Simulation summary

We ran PBEsol on Ta₂NbTe₆ in No. 12 and found that its formation energy from the elements is -0.42 eV/atom. When an isolated sheet of Pt₃Se₄Te₂ in No. 156 (1-layer-thick film) is calculated with LDA, the cleavage energy E_cl is 0.62 J m⁻². We ran PBEsol+D3 on GaB₂P₃ in No. 36 and found that its formation energy from the elements is -0.26 eV/atom. When Sn replacing In in InGaAl₂P₄ in No. 111 (1 out of 4) is calculated with PBE, the unit cell dimension a is 5.603 Å, the lattice parameter c is 5.636 Å, the ⟨d_NN⟩ (dopant site, 4-fold coordination) is 2.549 Å and the lattice volume change on a per-atom basis is -0.024 %. We ran r2SCAN on a neutral Ag vacancy in chalcopyrite AgInS2 in I-42d (32-atom cell) and found that its computed widest DOS gap near the Fermi level E_F is 1.058 eV and its computed E_gap (HOMO-LUMO) is 0.000 eV. As measured, undoped AgInS2 (I-42d) has a band gap of 1.87 eV (300 K). When a neutral Cu-on-In antisite in Y2InCu in P4/mmm (32-atom cell) is calculated with r2SCAN, the average nearest-neighbor outward relaxation at the defect site is -0.112 Å and the largest atomic shift in the host crystal is 0.114 Å. We ran LDA on the (100) face of AlNO₄ in No. 4 (11.6 Å thin film) and found that its EA is 5.29 eV. When the (001) surface of rock-salt MgSe in Fm-3m (16.3 Å film) is calculated with r2SCAN, the EA is 3.00 eV. We ran r2SCAN on the (010) face of TiNbSi₄ in No. 38 (5.3 Å thin film) and found that its near-Fermi-level density of states (DOS, window half-width ≈ 0.2 eV) is 0.603 states/eV per atom. We ran r2SCAN on Re₂Ru₃Pd₃ in No. 2 and found that its near-Fermi-level density of states (DOS, window half-width ≈ 0.4 eV) is 1.024 states/eV per atom. When a (111) slab of TiH₂ (titanium dihydride) (with a thickness of about 8 Å) is calculated with optB86b-vdW, the workfunction is 4.34 eV. We ran SevenNet-l3i5 (machine-learned potential) on Cd replacing Bi in BiTaN₂S in No. 187 (1 out of 6) and found that its energy of substitution is -0.38 eV.